crystal	space group	system	functional	remark	result	measured
GaAgNi<sub>8</sub>Zr<sub>2</sub>	R3m, #160	(0001) biaxial strain, ε = -2%	SevenNet-l3i5 (machine-learned potential)	-	total energy per atom referenced to zero strain 9.846 meV per atom; mean in-plane stress σ<sub>∥</sub> (positive = tensile) -6.150 GPa	-
Al<sub>3</sub>Ga<sub>2</sub>P<sub>4</sub>As	Imm2, #44	-	MACE-MPA-0 (machine-learned potential)	-	formation energy from the elements -0.5 eV/atom	-
cubic perovskite lead metastannate	-	-	PBEsol0	-	calculated direct band gap 4.447 eV	PbSnO3 (Fd-3m): band gap = 2.8 eV (powder, UV-vis diffuse reflectance)
B2 CoAl	Pm-3m, #221	-	r²SCAN	-	electronic density of states near the Fermi level (within about 0.2 eV) 0.346 states/eV per atom; shear modulus (VRH average) 134.2 GPa; polycrystalline Young's modulus (Hill) 329.0 GPa; elastic modulus C<sub>11</sub> 333.2 GPa; elastic modulus C<sub>12</sub> 132.9 GPa; elastic modulus C<sub>44</sub> 163.3 GPa	Young's modulus = 294 GPa (B2)
wurtzite beryllium selenide	-	-	PBEsol	-	formation energy from the elements -0.8 eV/atom	-
BSb (boron antimonide)	Fmm2, #42	-	rev-vdW-DF2	doubtful	b lattice parameter 7.611 Å	-
PbSn<sub>3</sub>O<sub>4</sub>	-	two-dimensional (2D) nanosheet, -1.6% in-plane uniaxial strain perpendicular to the shortest lattice vector	PBEsol	doubtful	conduction band minimum below the vacuum level 2.7 eV	-
Pb2SSe	Amm2	-	B3LYP	-	calculated energy gap 1.8 eV	PbS0.5Se0.5 (alloy, Fm-3m): band gap = 0.33 eV (300 K)